Calculated properties

Task: estimate the DFT (r2SCAN) result for CdMn2O4 (I41/a, #88) (remark: not the ground state).
Answer: V/N 12 Å3/atom

Q: What does PBEsol+D3(BJ) give for Al2NP (P3m1, #156) (+1% biaxial strain in the (0001) plane)?
A: The V/N is 15 Å3/atom.

Q: What does DFT (LDA) give for Cd5HgS2Se4 (P3m1, #156)?
A: The V/N is 26 Å3/atom.

Q: What does DFT-PBEsol give for HMnO2 (I4/m, #87)?
A: The V/N is 11 Å3/atom.
As measured, HMnO2 (Pnma) has a volume of 8.72 Å³/atom (diffraction).